Simulation summary

crystal; symmetry; system; theory; remark; result; experiment
Sr(SH)Br; P6_3mc; -; an optimally tuned hybrid (PBE-based, with a spin-orbit correction); -; computed excess of the least direct gap over the band gap, by the optimally tuned hybrid 0.11 eV; -
CaPt; Cmcm; -; DFT-r2SCAN; -; computed band gap 0.00 eV; -
Sn3GeO5; P2_1; -; r2SCANh; -; net moment 0.00 μB/atom; -
rutile SnO2; -; -; DFT-r2SCAN; -; computed band gap 1.78 eV; band gap 3.6 eV (300 K, optical)
VW2MnB4; Imm2; -; DFT-r2SCAN; -; "ratio of the second-greatest to the greatest of the three principal plasma energies 0.91; share of sunlight that a flat surface absorbs 40 %; transmittance of daylight through a film 200 nm thick 0.00 %; plasmonic quality −ε1/ε2 at 555 nm 0.00; reflectance at 555 nm 54 %; contrast of the reflectance between polarisations at 555 nm 3 points"; -
CaMg2F6(10-1) surface; C2/m; -; DFT-r2SCAN; -; surface energy 0.58 J/m2; -
Ti10HgPbSb4; I422; -; DFT-r2SCAN; -; bulk modulus 122 GPa; -
Na2CdGe2S6; Cc; wavelength: 355, thickness: 2000, diameter: 80, bias: 5, gap: HSE06, bands: semilocal, hole mobility: 2; HSE06, with r2SCAN's spin-orbit correction; with an input set by hand; computed band gap in the photodiode 3.45 eV; -
NiAs2O4; P42/mbc; -; r2SCAN+U; -; "shear modulus 31 GPa; Young's modulus 81 GPa"; -
Ta4MoC4; P3m1; spin-orbit: if heavy; the Boltzmann equation for a metal (r2SCAN, scaled by Ziman's formula, with PBEsol's spin-orbit correction); -; phonon-limited resistivity at 77 K by Ziman's formula in r2SCAN, with any correction for spin-orbit coupling 5.91 μΩ cm; -
tetradymite-type Sb2Te2Se; R-3m; -; r2SCAN+rVV10; -; volume 31.1 Å³/atom; volume 30.32 Å³/atom (302 K, diffraction)
Ga2Se3; I4_1md; -; r2SCANh; -; computed band gap 2.87 eV; Ga2Se3 (phase not stated): band gap 2.0 eV
MgIn2SnAs4; I-42m; -; AMSET without the carriers' screening of phonons (r2SCAN's bands fitted to HSE06's, with spin-orbit coupling); -; "mobility of holes at 900 K by AMSET 34 cm²/(V s); peak power factor with holes at 900 K by AMSET 37.6 μW/(cm K²); Seebeck coefficient with 10¹⁹ holes per cm³ at 900 K by AMSET 449 μV/K; peak figure of merit with holes at 900 K for an assumed lattice 1.42; mobility of holes at 900 K by AMSET along the second-best axis 33 cm²/(V s); rate at which polar phonons scatter holes in the pure crystal at 900 K 76.0 per ps"; -
ordered AlAs0.5P0.5; R3m; -; DFT-r2SCAN; -; energy of formation -0.68 eV/atom; -
ZnBe2Se3; Cc; -; r2SCAN+rVV10; -; "density 4.74 g/cm³; energy above competing phases 12 meV/atom; cohesive energy 3.82 eV/atom"; -
Ru7B3; P6_3mc; -; DFT-r2SCAN; -; "shear modulus 117 GPa; Young's modulus 312 GPa"; -
ZrCuSiAs-type LaMnAsO; P4/nmm; -; DFT-r2SCAN; -; energy of formation -2.20 eV/atom; -
Cu2S; P43212; -; Boltzmann equation in r2SCAN; -; "share of the lattice thermal conductivity that is tunnelling between modes at 300 K by the Boltzmann equation in r2SCAN 20.53 %; ratio of the best direction's lattice thermal conductivity to the worst's at 300 K by the Boltzmann equation in r2SCAN 1.32; lattice thermal conductivity in its worst direction at 300 K by the Boltzmann equation in r2SCAN 0.90 W/(m K); mean width of the phonons, as a share of their frequency, at 300 K by the Boltzmann equation in r2SCAN 6.32 %; mean lattice thermal conductivity at 300 K by the Boltzmann equation in r2SCAN 1.09 W/(m K)"; Cu2S (phase not stated): thermal conductivity 0.00418 W/(cm K) (293.2 K)
Ca6TiO8; Fm-3m; -; DFT-r2SCAN; without LO-TO splitting; top optical phonon 587 cm-1; -
Sr4V4O11; Pm; -; r2SCAN+U; without LO-TO splitting; top optical phonon 760 cm-1; -
Y3Co2Ge7; Cmmm; (131) surface, no spin; DFT-r2SCAN; -; surface energy 1.10 J/m2; -
Ta3Ir4Al; P4/mmm; -; DFT-r2SCAN; -; "density 18.25 g/cm³; energy above competing phases 6 meV/atom; cohesive energy 7.77 eV/atom; states at Fermi level 0.57 per eV per atom"; -
FeB; Cmcm; -; r2SCAN+rVV10; -; energy of formation -0.28 eV/atom; FeB (Pnma): formation enthalpy -17 kcal/mol (298 K)
Sr3Bi5O12; Ia-3d; -; DFT-r2SCAN; -; "density 7.22 g/cm³; energy above competing phases 129 meV/atom; cohesive energy 4.24 eV/atom; states at Fermi level 0.23 per eV per atom"; -